| Crystal | Space group | Theory | Average volume per atom [A^3/atom] | measured |
|---|---|---|---|---|
| SrAlGeO6B | P-3 | PBE0 | 11.4 | - |
| KTl2LaS3 | P21/m | r2SCAN+rVV10 | 30.9 | - |
| Al6Mn6Si5 | I4/mmm | r2SCAN+rVV10 | 12.0 | - |
| SnThS | P4/nmm | r2SCAN+rVV10 | 24.6 | - |
| Al2CaO4 | P21/m | r²SCAN | 10.3 | Al2CaO4 (P21/c): volume = 12.73 Å³/atom (diffraction) |
| Al3LaSrO7 | Cmm2 | r²SCAN | 13.6 | - |
| hollandite-type Ir4KO8 | I4/m | GGA-PBEsol | 11.9 | volume = 12.23 Å³/atom (110 K, diffraction) |
| Nd3O4F | R-3m | r²SCAN | 15.2 | - |